DFT results

[r²SCAN] ZrVN2 (space group P4/mmm), keeping the ZrNbN2 lattice (remark: doubtful): near-EF spin polarization = 56.43 %, max. atomic spin moment ms = 1.946 μ_B
[LDA] GeBiSb3S7 (space group P3m1): cell volume per atom = 22 Å³ per atom
[r²SCAN] double perovskite Ba2NiMoO6 (space group Fm-3m) (remark: not the ground state): max. atomic spin moment ms = 1.677 μ_B; vs measured: ordered moment = 2.04 μB (for Ni, neutron powder diffraction)
[PBE] TaWMo (space group P3m1): cell volume per atom = 17 Å³ per atom